Calculated properties

1. TiSiC2 in P63mc: GGA-PBE volume 11.8 Å3/atom
2. CuNiSb2 in P-3m1: GGA-PBEsol volume 17.9 Å3/atom; vs measured: volume 18.26 Å³/atom (diffraction)
3. AgCu in P3m1: GGA-PBEsol volume 14.2 Å3/atom
4. CoMn in P-6m2: r²SCAN volume 10.1 Å3/atom
5. Al2AsSb in P-4m2: PET-MAD-S 1.6 (machine-learned potential) volume 26.1 Å3/atom
6. InVO3 in R-3: PET-OMat-S (machine-learned potential) volume 25.4 Å3/atom
7. Rb2Cd8As5P in Pm: GGA-PBE volume 27.9 Å3/atom
8. calcium chloride in Fm-3m: LDA volume 23.5 Å3/atom; vs measured: CaCl2 (Pnnm): volume 28.09 Å³/atom (diffraction)